Simulation summary

According to DFT (r2SCAN), RbSbCl3F [P1] has a volume per atom of 31.5 A^3/atom.

At the DFT (r2SCAN) level, Ga5As2Sb3 [Imm2] shows a lowest optical phonon frequency at Γ (imaginary shown as negative) of 53.77 cm-1, a directionally averaged lattice thermal conductivity κ_L at 300 K of 20.55 W m⁻¹ K⁻¹ and a mean phonon thermal conductivity κ_ph at 300 K, excluding phonon-isotope scattering of 20.92 W m⁻¹ K⁻¹.

At the AM05 level, TaTiFe4 [F-43m] shows a volume per atom of 12.3 A^3/atom.

At the hybrid DFT (HSE06) level, CsLiMgO2 [C2/m] shows a volume per atom of 15.4 A^3/atom.

According to PET-OMat-S (machine-learned potential), Ni8LiCu3 [P-3m1] has an elastic constant C44 of 59.49 GPa, a highest zone-center phonon frequency of the computed cell of 460.1 cm-1, an energy relative to the composition-weighted average of Ni2Cu and Ni2Li in their P-3m1 forms of -18.91 meV atom⁻¹, a Poisson's ratio (Hill) of 0.302, a polycrystalline longitudinal sound velocity of 5.653 km s⁻¹ and a transverse sound velocity v_t of the polycrystalline aggregate of 3.011 km s⁻¹.

At the DFT (PBEsol) level, YPd2Al3 [P6/mmm] (+1.5% biaxial strain in the (10-10) plane) (remark: without LO-TO splitting) shows a highest optical phonon frequency at Γ of 455 cm-1.

At the DFT (r2SCAN) level, BaAu2AgZn2 [P-3m1] shows an average DOS within approximately ±0.2 eV of the Fermi level of 0.277 states/eV per atom, a direction-averaged Drude plasma frequency of 4.720 eV, an in-plane Drude plasma frequency of 5.528 eV, a ħω_p,c of 2.393 eV, a ⟨ρλ⟩ (orientational average) of 19.01 10⁻¹⁶ Ω m² and an ab-plane ρ × λ of 14.37 10⁻¹⁶ Ω m².

When LaVO4 (P21/c) is measured, the volume is 13.91 Å³/atom (diffraction). According to DFT (r2SCAN), zircon-type LaVO4 has a volume per atom of 15.2 A^3/atom.

At the r2SCAN+rVV10 level, ZrSeTe [P-3m1] shows an average DOS within approximately ±0.2 eV of the Fermi level of 0.221 states/eV per atom.

At the DFT (r2SCAN) level, HfTiP [P-62m] shows a volume per atom of 16.0 A^3/atom.

According to DFT (PBEsol), PbCO2Cl [C2/m] (+2% biaxial strain parallel to (010)) has a volume per atom of 16.6 A^3/atom.

At the DFT (r2SCAN) level, Ti2W [I4/mmm] (+1.5% biaxial strain parallel to (001)) (remark: without LO-TO splitting) shows a highest optical phonon frequency at Γ of 282 cm-1.

According to BEEF-vdW, χ-WCo3 (-3% biaxial strain parallel to (10-10)) has a magnetic moment of 0.22 μB per atom.

According to hybrid DFT (HSE06), MoTa2W3 [P2/m] has a ΔH_f of -0.08 eV per atom.

At the mBEEF level, PbNb2GaSb2 [P-4m2] (fixed GeNb2GaSb2 cell) shows a calculated E_g of 0.00 eV.

At the BLYP level, Ta2Zr2Ru [I4/mmm] shows a ΔH_f of -0.13 eV per atom.

According to hybrid DFT (HSE06), ZrPdNiGa [F-43m] (fixed ZrPdNiSn cell) has a magnetic moment of 0.12 μB per atom.

At the PET-OMat-S (machine-learned potential) level, VMoSi2C4 [P3m1] shows a Voigt–Reuss–Hill shear modulus of 83.42 GPa, a polycrystalline Young's modulus (Hill) of 220.0 GPa, an elastic constant C11 of 327.8 GPa, an elastic constant C12 of 119.8 GPa, an elastic constant C13 of 134.6 GPa and an elastic constant C33 of 397.6 GPa.

According to hybrid DFT (HSE06), ScTaO4 [I41/a] has a calculated E_g of 5.50 eV.

At the DFT (PBEsol) level, CuAgGa2Br8 [C2] shows a transverse sound velocity v_t of the polycrystalline aggregate of 1.039 km s⁻¹ and a θ_D from the mean sound velocity of 109.5 K.

At the DFT (r2SCAN) level, MgCrO4 [P21/c] shows a calculated E_g of 3.12 eV.

According to DFT (r2SCAN), Hg3CdSe2Te2 [R3m] has a ΔH_f of -0.33 eV per atom.

According to DFT (PBEsol), Ga2Se2Te [I41md] (-1% [001] uniaxial strain) has a lowest optical phonon frequency at Γ (imaginary shown as negative) of 38.95 cm-1, an average electronic part of the relative permittivity of 7.417, a direction-averaged n(0) of 2.723 and an extraordinary minus ordinary refractive index of -0.120.

According to SCAN+rVV10, MoWGe4 [Cmmm] (at 9 gigapascals) has a volume per atom of 14.1 A^3/atom.